Computed values

SrHfZn4Sb4 (P2/m) | MACE-MPA-0 (machine-learned potential) (remark: doubtful: it relaxed to a cell whose proportions differ from the given one's by over 8%) | wavenumber of the lowest-lying optical phonon at the Brillouin zone centre (negative if imaginary): 20.76 cm⁻¹
Si5C3 (Cm), ε_biax = -1.6% in the (001) plane | Tersoff (force field) | cell volume per atom: 12.2 Å³/atom
germanium disulfide (Pa-3) | optB88-vdW | near-Fermi-level density of states (DOS, window half-width ≈ 0.4 eV): 0.560 states/eV per atom
WVS2Te2 (P3m1) | r2SCAN+rVV10 | DOS(EF): 0.123 states/eV per atom | spin polarization P close to the Fermi level: 87.18 % | largest atomic spin magnetic moment: 1.139 μB
TaCoNi2Al2 (Amm2) | MACE-MPA-0 (machine-learned potential) (remark: doubtful: it relaxed to a cell whose proportions differ from the given one's by over 8%) | GH: 42.38 GPa | E_VRH: 118.0 GPa | VRH Poisson's ratio: 0.392 | longitudinal wave velocity of the polycrystalline aggregate: 5.210 km s⁻¹ | vt (polycrystal): 2.193 km s⁻¹ | elastic Debye temperature θD: 314.7 K
Ni4B3 (Pnma), ε_biax = -2% in the (001) plane | r²SCAN | cell volume per atom: 8.0 Å³/atom; vs experiment: unstrained Ni4B3 (Pnma): volume 8.36 Å³/atom (diffraction)
ordered Nb0.5Ta0.5C (R-3m), keeping the NbVC2 lattice | PW91 | theoretical energy gap: 0.00 eV
palladium (Fm-3m) | PBEsol | stiffness matrix element C44: 77.51 GPa; vs experiment: C44 70.8 GPa (fcc, single crystal)
TiHfCN (Cm), [010] axis strained uniaxially by +0.75% | r²SCAN | near-Fermi-level density of states (DOS, window half-width ≈ 0.4 eV): 0.271 states/eV per atom
Rh2Ni7Cu19 (P4mm) | PBE | magnetic moment per atom: 0.09 μB/atom
Sr2TiSnO6 (I4/m) | MACE-MPA-0 (machine-learned potential) (remark: without LO-TO splitting) | top zone-centre optical mode: 743 cm⁻¹
GeInSbTe4, sheet | HSE06@PBE | theoretical minimum direct energy gap: 1.058 eV
ScYO3 (R32) | PBE | theoretical minimum direct energy gap: 4.489 eV
yttrium orthoaluminate (I4/mcm) | PBEsol (remark: without LO-TO splitting) | top zone-centre optical mode: 790 cm⁻¹
Pb3S2Se (I4/mmm), ε_biax = -1% in the (001) plane | PBEsol | wavenumber of the lowest-lying optical phonon at the Brillouin zone centre (negative if imaginary): 28.94 cm⁻¹
rutile germanium dioxide (P42/mnm) | PBE+D3 | compression modulus: 186 GPa; vs experiment: bulk modulus 265 GPa (rutile, single crystal, isothermal, K' assumed 4, diamond anvil cell XRD)
tin telluride, isolated sheet | HSE06 | IP: 4.96 eV
ordered PdSi0.25Ge0.75 (Pm), external pressure of 20 GPa | PBEsol | near-Fermi-level density of states (DOS, window half-width ≈ 0.2 eV): 0.234 states/eV per atom
Ga3P2As (P-3m1) | r2SCAN+D3(BJ) (remark: doubtful: it includes the strain energy of another functional's geometry) | heat of formation: -0.07 eV per atom
YbScSi2 (Amm2) | PBE | cell volume per atom: 20.5 Å³/atom
rhombohedral perovskite BiAlO3 | PBEsol | hole eff. mass (directional harmonic avg.): 1.573 m_e
ZrSSe, isolated sheet | rSCAN (remark: doubtful) | IP: 6.24 eV
CdHgZn2S4 (P3m1), -3% biaxial strain in (0001), no Poisson relaxation | r²SCAN | hole eff. mass (directional harmonic avg.): 0.387 m_e
ScSbSeTe2, sheet, +1% biaxial strain in its plane | HSE06 (remark: doubtful) | IP: 5.62 eV
magnesium germanium nitride (P3m1), external pressure of 8 GPa | WC | cell volume per atom: 11.4 Å³/atom
ordered Ge0.5Si2.5N4 (Pm), ε_biax = -2.4% in the (001) plane | vdW-DF-cx | hole eff. mass (directional harmonic avg.): 1.198 m_e
tantalum diselenide, isolated sheet, keeping the VSe2 lattice | PBE | near-Fermi-level density of states (DOS, window half-width ≈ 0.2 eV): 0.624 states/eV per atom
SnPt2Te6 (P-3m1) | LDA | near-Fermi-level density of states (DOS, window half-width ≈ 0.2 eV): 0.456 states/eV per atom
Mn2FeTe3 (R32) | PET-OMat-S (machine-learned potential) | stiffness matrix element C44: 30.86 GPa | VRH Poisson's ratio: 0.194 | longitudinal wave velocity of the polycrystalline aggregate: 3.054 km s⁻¹ | vt (polycrystal): 1.882 km s⁻¹ | elastic Debye temperature θD: 222.0 K
Li2NbPO6 (R3) | SevenNet-0 (machine-learned potential) | stiffness matrix element C11: 127.1 GPa | stiffness matrix element C12: 172.8 GPa | stiffness matrix element C13: 8.96 GPa | stiffness matrix element C33: 97.71 GPa | stiffness matrix element C44: -0.29 GPa
InAlO3 (R-3c) | PBE | hole eff. mass (directional harmonic avg.): 1.812 m_e
Ba2MnNiO6 (P4/mmm) | PBE | near-Fermi-level density of states (DOS, window half-width ≈ 0.2 eV): 0.959 states/eV per atom | spin polarization P close to the Fermi level: 0.94 % | largest atomic spin magnetic moment: 2.138 μB